DFT results

Formula & Space group & Case & Theory & Remark & Result & experiment \\
\hline
HfTaC$_{2}$ & P4/nmm, No. 129 & superlattice, 2/2 stacking & GGA-PBEsol & - & resistivity ρ at 300 K 22.8 μΩ cm & - \\
magnesite (MgCO3) & R-3c & -0.5% biaxial strain in the (0001) plane & GGA-PBEsol & - & volume per atom 9.2 Å³/atom & unstrained MgCO3 (R-3c): volume 9.31 Å³/atom (diffraction) \\
sudburyite (palladium antimonide) & P6$_{3}$/mmc, No. 194 & +1% equibiaxial strain in (0001) & GGA-PBEsol & - & phonon-limited basal-plane resistivity at 300 K 14.66 μΩ cm; c-axis resistivity due to electron-phonon scattering at 300 K 17.26 μΩ cm; λ 0.560; conduction-electron mean free path at 300 K 7.223 nm & - \\
NbRuGe$_{2}$ & I$\bar{4}$m2, No. 119 & - & GGA-PBE & - & DOS near E$_{F}$ (about ±0.2 eV) 0.753 states/eV per atom; average electron speed at the Fermi level 3.989 10⁵ m/s & - \\
ordered Zr$_{0.5}$Ti$_{0.5}$C & P4/mmm, No. 123 & - & SCAN & doubtful: it includes the strain energy of another functional's geometry & enthalpy of mixing ΔH$_{mix}$ from the Fm$\bar{3}$m end members ZrC and TiC 105.0 meV/atom & - \\
Ta$_{3}$InC & Pm$\bar{3}$m, No. 221 & - & GGA-PBEsol & - & minimum optical phonon frequency ω$_{min}$ at the Γ point (imaginary modes negative) 117.8 cm-1 & - \\
NaLiO & F$\bar{4}$3m, No. 216 & - & LDA & - & volume per atom 10.9 Å³/atom & - \\
AlB2-type ScB2 & P6/mmm & - & r²SCAN & - & ρ$_{0λ}$ within the basal plane 9.982 10⁻¹⁶ Ω m²; ρλ along the c-axis 12.19 10⁻¹⁶ Ω m² & - \\